Computed values

Within SevenNet-0+D3(BJ) (machine-learned potential), hexagonal BaTiO3 in P63/mmc (+1% uniaxial strain along [0001]) is found to have a total energy per atom referenced to zero strain of 0.982 meV/atom and an applied uniaxial stress (σ > 0 for tension) of 2.358 GPa.
the cesium silver fluoride CsAgF3 in I4/mcm ((001) in-plane biaxial strain of +1.6%) was studied in vdW-DF-cx, where its average volume per atom equals 17.7 Å³ per atom. In experiments on unstrained CsAgF3 (I4/mcm), the volume is 17.94 Å³/atom (diffraction).
the Ti-Pt compound Ti3Pt in Pm-3n was studied in GGA-PBE, where its average volume per atom equals 16.0 Å³ per atom. Experiment gives it a volume of 15.91 Å³/atom (diffraction).
the Co-Pd compound CoPd in Pmmn ((010) in-plane biaxial strain of +0.75%) was studied in GGA-PBEsol, where its DOS near EF (about ±0.2 eV) equals 1.112 states/eV per atom, its spin polarisation in the vicinity of the Fermi level equals -75.95 %, its maximum local spin moment equals 1.847 Bohr magnetons, its total energy per atom referenced to zero strain equals 0.511 meV/atom and its average in-plane stress (σxx + σyy)/2 (tensile > 0) equals 0.944 GPa. When unstrained CoPd (alloy, Fm-3m) is measured, the ordered moment is 2 μB (for Co, neutron diffuse scattering).
AlGa2P2As in P3m1 was studied in GGA-PBEsol, where its electron band mass equals 0.15 m_e.
Within GGA-PBEsol, Ga4Sb3As in P-43m (uniaxial strain ε = +2% along [001]) is found to have a DOS near EF (about ±0.2 eV) of 0.022 states/eV per atom, a total energy per atom referenced to zero strain of 1.934 meV/atom and an applied uniaxial stress (σ > 0 for tension) of 1.233 GPa.
Ga2AlPAs2 in Cm (+1% biaxial strain in the (001) plane) was studied in GGA-PBE, where its electron band mass equals 0.09 m_e.
Within r²SCAN, a freestanding sheet of Sb2Ge2S5 is found to have an ionisation energy of 5.65 eV.